formula  symmetry  system  theory  result  experiment
AuPd₃Sn₄  C2/m, monoclinic  -  MACE-MPA-0 (machine-learned potential)  isotropic shear modulus μ (Hill approximation) 23.03 GPa; polycrystalline Young's modulus (Hill) 63.46 GPa  -
B₂NP  R3m, rhombohedral  (0001)-plane biaxial strain: -2.4%, cell clamped out of plane  LDA  E_strained − E_unstrained 18.34 meV/atom; average in-plane stress (tensile positive) -14.65 GPa  -
ordered Ba₀.₅Sr₀.₅HfO₃  P4/mmm, tetragonal  -  HSE06@PBE  computed band gap Eg 5.41 eV  -
InGa₅N₆  Cm, monoclinic  -  HSE06@PBE  computed lowest direct band-gap energy E_dir 2.386 eV  -
PbZrO3  Amm2  -  PBE  lattice parameter a 4.165 Å; b-axis length 5.926 Å; cell length c 6.085 Å; volumetric mass density 7.659 g/cm3; ⟨dNN⟩ 2.113 Å  a = 4.134, b = 5.89, c = 5.897 Å (diffraction, on the paper's own axes); PbZrO3 (Pbam): density 8.3 g/cm³
Cu₆TaVSe₈  P-4m2, tetragonal  (001)-plane biaxial strain: -2%  PBEsol  hole effective mass (harmonic mean over directions) 0.555 m0; E_strained − E_unstrained 5.560 meV/atom; average in-plane stress (tensile positive) -2.020 GPa  -
Cu3Au-type TiPt₃  -  -  PBEsol  mean atomic volume 14.8 A^3/atom  volume 14.80 Å³/atom (diffraction)
rock salt barium sulphide  -  -  PBEsol0  computed band gap Eg 3.89 eV  band gap 3.81 eV (NaCl type, single crystal, 2 K, indirect, X conduction band to Γ valence band)
AgPd6AuSn4  P-3m1  -  PBE  B0 117 GPa  -
ordered Hf₀.₅Zr₀.₅SeTe  Pm, monoclinic  -1.6% axial strain in the [001] direction  PBE+D3(BJ)  mean atomic volume 26.2 A^3/atom  -
Sr₂RuSnO₆  I4/m, tetragonal  -  PBEsol  lattice parameter a 5.582 Å; cell length c 8.111 Å; volumetric mass density 6.453 g/cm3; ⟨dNN⟩ 2.106 Å  -
TiTaSi₄  F222, orthorhombic  +3% axial strain in the [100] direction  LAK  density of electronic states g(E) within roughly 0.2 eV on either side of the Fermi level 0.232 states/eV per atom  -